α-potassium bifluoride (I4/mcm, no. 140) was studied in r2SCAN, where its lattice constant a equals 5.607 Å and its lattice constant c equals 6.711 Å. When it is measured, a = 5.67, c = 6.81 Å (tetragonal).
Within PBE0, tin(IV) fluoride (I4/mmm, no. 139) is found to have a lattice constant a of 4.092 Å and a lattice constant c of 8.367 Å. Experiment gives SnF4 (I4/mmm) a = 4.048, c = 7.93 Å (SnF4 type).
FeB-type YPt (Pnma) was studied in PBEsol, where its lattice constant a equals 6.955 Å and its lattice constant c equals 5.502 Å.
Within HSE06, Ir2Nd (Fd-3m, no. 227) is found to have a lattice constant a of 7.619 Å. As measured, it has a = 7.605 Å (diffraction).
Within HSE06, grossite (calcium dialuminate) is found to have a lattice constant a of 12.869 Å, a lattice constant b of 8.881 Å, a lattice constant c of 5.447 Å and a cell angle β of 106.49 degrees. As measured, it has a = 12.894, b = 8.89, c = 5.449 Å (powder, X-ray diffraction, on the paper's own axes).
praseodymium aluminate (R-3c, no. 167) was studied in r2SCAN+D3, where its lattice constant a equals 5.336 Å and its lattice constant c equals 12.957 Å. Measurements on it find a = 5.334, c = 12.97 Å.
C49 zirconium disilicide was studied in HSE06, where its lattice constant a equals 3.688 Å, its lattice constant b equals 14.743 Å and its lattice constant c equals 3.652 Å. In the lab, it shows a = 3.72, b = 14.76, c = 3.67 Å (diffraction, on the paper's own axes).
Within r2SCAN+D4, LuCo3B2 (P6/mmm) is found to have a lattice constant a of 4.954 Å and a lattice constant c of 2.922 Å. When LuCo3B2 (P6/mmm) is measured, a = 4.959, c = 3.035 Å (298 K).
sodium chlorate (P213, no. 198) was studied in vdW-DF2, where its lattice constant a equals 6.635 Å. In experiments on it, a = 6.58 Å (G0_1 (NaClO3 type), diffraction).
cubic Laves phase yttrium dialuminide was studied in BEEF-vdW, where its lattice constant a equals 7.862 Å. Experimentally, it has a = 7.861 Å (Cu2Mg type).
Within revPBE+D3, infinite-layer NiLaO2 is found to have a lattice constant a of 3.941 Å and a lattice constant c of 3.334 Å. Experiment gives it a = 3.958, c = 3.363 Å (infinite-layer tetragonal, 300 K, powder XRD).
BiCuOSe (P4/nmm) was studied in PBE0, where its lattice constant a equals 3.916 Å and its lattice constant c equals 9.006 Å. In the lab, BiCuOSe (P4/nmm) shows a = 3.921, c = 8.913 Å (298 K).
Within r2SCANh, calcium metavanadate (C2/m, no. 12) is found to have a lattice constant a of 10.121 Å, a lattice constant b of 3.631 Å, a lattice constant c of 7.109 Å and a cell angle β of 103.41 degrees. In experiments on it, a = 10.049, b = 3.671, c = 7.033 Å (powder XRD, on the paper's own axes).
Within PBEsol, Ru2USi2 (I4/mmm, no. 139) is found to have a lattice constant a of 4.101 Å and a lattice constant c of 9.474 Å. Experimentally, it has a = 4.124, c = 9.582 Å (diffraction).
Within revPBE+D3, SnBa2CsS4Cl (P21/c, no. 14) is found to have a lattice constant a of 10.015 Å, a lattice constant b of 8.849 Å, a lattice constant c of 12.495 Å and a cell angle β of 91.08 degrees.
NbCsB2O6 (Pmn21, no. 31) was studied in BLYP, where its lattice constant a equals 7.662 Å, its lattice constant b equals 4.156 Å and its lattice constant c equals 9.952 Å. Measurements on it find a = 7.527, b = 3.988, c = 9.717 Å (diffraction, on the paper's own axes).
Within PBE+D3, scheelite-type sodium periodate is found to have a lattice constant a of 5.343 Å and a lattice constant c of 11.948 Å. Experimentally, it has a = 5.32, c = 11.93 Å (scheelite type).
L21 GaMnNi2 was studied in HSE06, where its lattice constant a equals 5.863 Å. In the lab, it shows a = 5.827 Å (L2_1, 293 K, read from a figure, depends on cooling time, X-ray diffraction).
vanadium(III) chloride (R-3, no. 148) was studied in HSE06+D3, where its lattice constant a equals 6.017 Å and its lattice constant c equals 17.256 Å. Experimentally, it has a = 6.01 Å (FeCl3 type, X-ray powder diffraction).
Within r2SCAN-L, rhombohedral SbI3 (R-3) is found to have a lattice constant a of 7.606 Å and a lattice constant c of 21.532 Å. When it is measured, a = 7.47 Å (hR8).
LaIr2 (Fd-3m) was studied in HSEsol, where its lattice constant a equals 7.611 Å. When it is measured, a = 7.686 Å (C15 Cu2Mg type).
rhombohedral cesium germanium chloride was studied in revPBE (remark: it relaxed far from the starting structure), where its lattice constant a equals 7.834 Å and its lattice constant c equals 12.159 Å.
K2AgIn3Se6 (C2/c) was studied in PBEsol, where its lattice constant a equals 11.654 Å, its lattice constant b equals 11.650 Å, its lattice constant c equals 21.312 Å and its cell angle β equals 98.23 degrees.
Within revPBE+D3, Au3Tm (Pmmn, no. 59) is found to have a lattice constant a of 4.914 Å, a lattice constant b of 5.955 Å and a lattice constant c of 5.071 Å. When it is measured, a = 5.068, b = 6.03, c = 4.93 Å (diffraction, on the paper's own axes).